First-principles data

compound & symmetry & system & theory & remark & result & measured \\
\hline
Au$_7$Zn & P2/m, monoclinic & - & MACE-MPA-0 (machine-learned potential) & - & bulk modulus B 125 GPa & - \\
hexagonal YFO & P6$_3$/mmc, hexagonal & +4.5% biaxial strain in the (0001) plane & DFT-PBEsol & not the ground state & total magnetic moment per atom 0.8 Bohr magnetons per atom & - \\
MgIn$_2$GeO$_6$ & P-6m2, hexagonal & - & MACE-MPA-0 (machine-learned potential) & - & lowest optical phonon frequency at Γ (imaginary shown as negative) 65.11 cm^-1 & - \\
VSnPtSe6 & P3m1 & +0.5% uniaxial strain along [11-20] & rev-vdW-DF2 & - & mean strain normal to the load axis -0.192 % & - \\
matlockite-type bismuth(III) oxybromide & - & +2.4% biaxial strain in the (001) plane & PBE+D3(BJ) & - & atomic volume 21 A^3/atom & unstrained BiOBr (P4/nmm): volume 20.64 Å³/atom (diffraction) \\
Ti$_3$CoPd$_2$Ge$_3$ & Amm2, orthorhombic & +2% uniaxial strain along [001] & DFT-PBE & - & atomic volume 15 A^3/atom & - \\
Pb$_6$Sn$_2$Se$_3$Te$_5$ & Amm2, orthorhombic & - & DFT-PBEsol & - & atomic volume 31 A^3/atom & - \\
Li$_2$BC$_2$ & I4/mmm, tetragonal & - & DFT-PBE & - & atomic volume 10 A^3/atom & - \\
CaPbTe$_2$ & P4/mmm, tetragonal & - & revPBE & - & atomic volume 35 A^3/atom & - \\
fluorite-type chromium(II) hydride & - & - & DFT (LDA) & not the ground state; doubtful & bulk modulus B 226 GPa & - \\
Na3NbO8 & I-42m & - & DFT-r2SCAN & doubtful & hole conductivity effective mass (directional harmonic mean) 6.056 m0 & - \\
SbAsV2O8 & P1 & - & DFT-PBEsol & doubtful & conduction-band effective mass 4.95 m0 & - \\
Na$_4$Br$_3$Cl & Pm-3m, cubic & at 1.5 GPa & rev-vdW-DF2 & - & conduction-band effective mass 0.32 m0 & - \\
AgAsNF & R3m, rhombohedral & - & PW91 & - & conduction-band effective mass 0.34 m0 & - \\
Zr$_3$CN & R-3, rhombohedral & -0.8% uniaxial strain along [0001] & PET-MAD-S 1.6 (machine-learned potential) & - & strain energy E$_s$ 0.809 meV atom⁻¹; tension-positive uniaxial stress -2.127 GPa & - \\
AgGa & R-3m & - & DFT-PBE & - & average DOS within approximately ±0.2 eV of the Fermi level 0.355 states/eV per atom & - \\